Calculated properties

TiNi7 (space group P-6m2, No. 187) | SevenNet-l3i5 (machine-learned potential) | polycrystalline shear modulus in the Voigt-Reuss-Hill approximation: 65.46 GPa | Hill Young's modulus EH: 176.6 GPa | c11: 291.4 GPa | c12: 168.8 GPa | c13: 126.9 GPa | c33: 321.2 GPa
Sc2Ir3Sn2 (space group R3m, No. 160) | MACE-MPA-0 (machine-learned potential) | polycrystalline shear modulus in the Voigt-Reuss-Hill approximation: 61.61 GPa | Hill Young's modulus EH: 161.8 GPa | c11: 237.8 GPa | c12: 117.2 GPa | c13: 91.22 GPa | c33: 227.8 GPa
carbon dioxide-III | HSE06+D3 | polycrystalline shear modulus in the Voigt-Reuss-Hill approximation: 4.14 GPa | Hill Young's modulus EH: 10.16 GPa | ΔE (vs. Pnma phase): -4.23 meV/atom | isotropic Poisson ratio (VRH): 0.226; vs observed: CO2 (Pa-3): Poisson's ratio 0.26 (80 K); CO2 (solid, Pa-3): Young's modulus 13.12 GPa (80 K)
ZnInAsTe (space group R3m, No. 160) | PET-OMAD-S (machine-learned potential) | polycrystalline shear modulus in the Voigt-Reuss-Hill approximation: 23.47 GPa | Hill Young's modulus EH: 60.86 GPa | c11: 88.14 GPa | c12: 34.01 GPa | c13: 27.54 GPa | c33: 94.35 GPa